Within r2SCAN meta-GGA, tetragonal Cu3MnNi3 in I4mm is found to have a magnetic moment of 0.81 Bohr magnetons per atom.

rhombohedral AgNdSeTe in R-3m was studied in GGA-PBEsol, where its magnetic moment equals 0.75 Bohr magnetons per atom.

Within r2SCAN meta-GGA, cubic FeNi4Y in F-43m is found to have a magnetic moment of 0.77 Bohr magnetons per atom. When FeNi4Y (alloy, P6/mmm) is measured, the saturation moment per atom is 0.6667 μB (4 K, magnetometry up to 21 kOe).

Within GGA-PBEsol, monoclinic O12Rh2Y5 in C2/m (under 16 GPa) (remark: doubtful: the smearing may have much effect on the result) is found to have a magnetic moment of 0.11 Bohr magnetons per atom.

ScIrCoGe in F-43m (at 15 GPa) was studied in r2SCAN meta-GGA (remark: doubtful: a reported test of magnetic order or of stability may not show what is said of it), where its magnetic moment equals 0.25 Bohr magnetons per atom.

Co4NiPt4Cu in Cm (at 1.5 GPa) was studied in GGA-PBEsol, where its magnetic moment equals 0.91 Bohr magnetons per atom.

tetragonal AsO4Sm in I41/a (+0.8% (001) biaxial strain) was studied in r2SCAN meta-GGA, where its magnetic moment equals 0.83 Bohr magnetons per atom.

Cr2TaHfC4 in P2/m was studied in GGA-PBEsol (remark: not the ground state), where its magnetic moment equals 0.36 Bohr magnetons per atom.

monoclinic CrPt2 in Cm (using the CrIr2 cell parameters) was studied in HSE06 hybrid DFT, where its magnetic moment equals 1.28 Bohr magnetons per atom.

Within r2SCAN meta-GGA, Ti3Cr2C2N3 in I4mm (at 12 GPa) is found to have a magnetic moment of 0.50 Bohr magnetons per atom.

Within GGA-PBEsol, cubic Fe12NiPd3 in Pm-3m is found to have a magnetic moment of 2.15 Bohr magnetons per atom.

Within r2SCAN meta-GGA, trigonal Co2CuHf3 in P-3m1 is found to have a magnetic moment of 0.22 Bohr magnetons per atom.

tetragonal BaCoCuLuO5 in P4mm was studied in rSCAN, where its magnetic moment equals 0.43 Bohr magnetons per atom.

TaMnNiRh in I-4m2 (on the lattice of TaMnIrRh) was studied in HSE06 hybrid DFT (remark: doubtful: it relaxed to a cell whose proportions differ from the given one's by over 8%), where its magnetic moment equals 0.09 Bohr magnetons per atom.

Within mBEEF, orthorhombic Co5Pb in Cmmm (FM state) is found to have a magnetic moment of 1.36 Bohr magnetons per atom.

Within GGA-PBEsol, tetragonal Ag3MnTi4 in P4/mmm is found to have a magnetic moment of 0.18 Bohr magnetons per atom.

monoclinic GdKSSe in P2/m was studied in HSE06 hybrid DFT, where its magnetic moment equals 1.75 Bohr magnetons per atom.

hexagonal AgAs2AuEu2 in P-6m2 was studied in HSE06 hybrid DFT, where its magnetic moment equals 2.33 Bohr magnetons per atom.

Within GGA-PBEsol, cubic CoCu3 in Pm-3m is found to have a magnetic moment of 0.31 Bohr magnetons per atom.

trigonal BFe6N2 in P-31m (under 15 GPa) was studied in GGA-PBEsol, where its magnetic moment equals 0.98 Bohr magnetons per atom.

Within r2SCAN meta-GGA, AlB2Mn2 MAB phase (+2.4% (001) biaxial strain) is found to have a magnetic moment of 0.22 Bohr magnetons per atom.

hexagonal GeMnSc in P-62m was studied in PBEsol+SOC, where its magnetic moment equals 0.88 Bohr magnetons per atom.

Within HSE06 hybrid DFT, CuAl2O4 in Fd-3m (-1% uniaxial strain along [001]) is found to have a magnetic moment of 0.14 Bohr magnetons per atom.

rhombohedral Co3GeRuSi3 in R3 (-3% (0001) biaxial strain) was studied in DFT-LDA, where its magnetic moment equals 0.00 Bohr magnetons per atom.

Within SCAN+rVV10, tetragonal CoIn3Ni4 in P4/mmm is found to have a magnetic moment of 0.32 Bohr magnetons per atom.

orthorhombic Co2V in Immm was studied in BEEF-vdW, where its magnetic moment equals 0.52 Bohr magnetons per atom.

Within r2SCAN meta-GGA, orthorhombic Co3FeNi4 in Immm is found to have a magnetic moment of 1.38 Bohr magnetons per atom.

Within r2SCAN meta-GGA, hexagonal B4CrMn in P6/mmm is found to have a magnetic moment of 0.79 Bohr magnetons per atom.

Within rev-vdW-DF2, monoclinic Hf2S2Se4V in Cm (using the Hf2TaS2Se4 cell parameters) is found to have a magnetic moment of 0.12 Bohr magnetons per atom.

cubic Cu7Fe in Fm-3m (using the FeIr7 cell parameters) was studied in BEEF-vdW, where its magnetic moment equals 0.36 Bohr magnetons per atom.

tetragonal Al3CuPr in I4mm was studied in PBEsol+SOC, where its magnetic moment equals 0.41 Bohr magnetons per atom.

cubic BaFeO3 in Pm-3m was studied in TM, where its magnetic moment equals 0.70 Bohr magnetons per atom. In experiments on BaFeO3 (Pm-3m), the saturation moment per atom is 0.7 μB (cubic perovskite, powder, in a saturating field, magnetisation).